DFT results

compound, space group, system, theory, cell volume per atom [A^3/atom], experimental value
Cr3Si-type Nb3Si, -, -, PET-MAD-S 1.6 (machine-learned potential), 16.7, Nb3Si (Pm-3m): volume 18.79 Å³/atom (diffraction)
Ca3SnTe4, I-42m, -, HSE06 hybrid DFT, 44.9, -
AgBSe2, I-42d, -, r2SCAN meta-GGA, 19.1, -
ordered Cd0.25Zn0.75O, R3m, -2.4% (11-20) biaxial strain, HSE06 hybrid DFT, 12.6, -